## Li₄OBr₂ in I4/mmm, tetragonal
DD-RSH-CAM results
computed electronic band gap: 7.5 eV

## InZn₄La in Cmmm, orthorhombic, cell parameters taken from LaCu₄In
HSE06 results
computed electronic band gap: 0.0 eV

## AsTeCl in P6₃mc, hexagonal, cell parameters taken from AsSeCl
LC-ωPBE results
computed electronic band gap: 5.1 eV

## CaYB4 in P6/mmm, on the lattice of CaScB4
HSEsol+SOC results
computed electronic band gap: 0.0 eV

## HfSi in Cmcm
r²SCAN results
computed electronic band gap: 0.0 eV

## beta-bismuth tetratitanate
CAM-B3LYP results
computed electronic band gap: 6.6 eV
measured: Bi2Ti4O11 (monoclinic, C2/c): optical gap = 3.24 eV (powder, UV-Vis diffuse reflectance)

## FeMnYSi₂ in I4̄m2, tetragonal
HSE06 results
computed electronic band gap: 0.0 eV

## PtNbGe in P2₁/m, monoclinic
PBEsol+DMFT results
computed electronic band gap: 0.0 eV
measured: PtNbGe (Pnma): band gap = 0 eV (metallic, no gap)

## TiHf₂S₂Se₄ in C2/m, monoclinic
HSE06+D3(BJ) results
computed electronic band gap: 0.9 eV

## CdCuAgSiSe₄ in I4̄, tetragonal
DD-r2SCANH results
computed electronic band gap: 1.5 eV

## Ti3TaIn2 in P4/mmm
HSE06 results
computed electronic band gap: 0.0 eV

## GaIn₃Te₂SeS in Cm, monoclinic
r2SCAN+D3(BJ) results
computed electronic band gap: 0.9 eV

## Ga₂ScLa₂ in Immm, orthorhombic
HSE06 results
computed electronic band gap: 0.0 eV

## Pb₅ZnSe₆ in C2/m, monoclinic, cell parameters taken from CdPb₅Se₆
PBEsol results
computed electronic band gap: 0.7 eV

## AuLaS₂O in P2₁, monoclinic
HSE06 results
computed electronic band gap: 2.2 eV

## silver gallium telluride in R3m, rhombohedral, cell parameters taken from AgInTe₂
HSE06 results
computed electronic band gap: 0.0 eV
measured: unstrained AgGaTe2 (I-42d): band gap = 1.32 eV